compound  space group  case  method  calculated band gap [eV]  measured
LaMo2Si2C  No. 123  -  rVV10  0.00  -
gallium trihydride  No. 71  -  optB88-vdW  0.00  -
LiSr2AgO4  P4/mmm  -  HSEsol  2.44  -
scandium oxysulfide  No. 164  +1.5% biaxial strain parallel to (0001)  WC  2.01  -
Ba4Pt4ZnCd3  No. 44  -  BEEF-vdW  0.00  -
B11 TiAu  No. 129  -  LAK  0.00  -
MoCu  Amm2  -  HSE06  0.00  -
BaPd2Al  No. 59  -  r2SCAN+rVV10  0.00  -
BeZnTe2  P3m1  -2.25% biaxial strain in the (0001) plane, other dimensions held  HSE06  2.39  -
PdPt5  No. 12  -  r2SCAN  0.00  -
YCuZnAl  R3m  -  LDA  0.00  -
Mg2GeSe4  No. 121  -  HSE06  3.09  Mg2GeSe4 (orthorhombic, Pnma): band gap = 2.02 eV (single crystal)
Cd6HgSe3Te4  No. 160  -  HSE06  0.73  -
ScLa2Y  P4/mmm  -  HSE06  0.00  -
rocksalt tantalum monocarbide  -  +3% strain along the [111] axis, no transverse cell relaxation  HSE06  0.00  -
In2AlP2Sb  Cm  -  PBE0  1.72  -
zirconium monogermanide  No. 194  -  HSE06  0.00  ZrGe (Pnma): band gap = 0 eV (metallic, no gap)
Sn7STe6  R-3m  -  WC  0.00  -
Ti2Rh  I4/mmm  -3.6% biaxial strain in the (001) plane, other dimensions held  HISS  0.00  unstrained Ti2Rh (phase not stated): band gap = 0 eV (a metal, no gap)
LaAsO4  I41/amd  -  HISS  7.35  -
stishovite (silicon dioxide)  No. 136  -  HSE06  7.65  optical gap = 8.75 eV (single crystal, 290 K, optical absorption threshold)
NaCl-type scandium monoselenide  -  +2% biaxial strain parallel to (001)  HSE12s  0.00  -
AlN  F-43m  -  DD-r2SCANH  5.46  band gap = 5.34 eV (zincblende)
SrBi2SnO6  No. 146  -  B1WC  3.98  -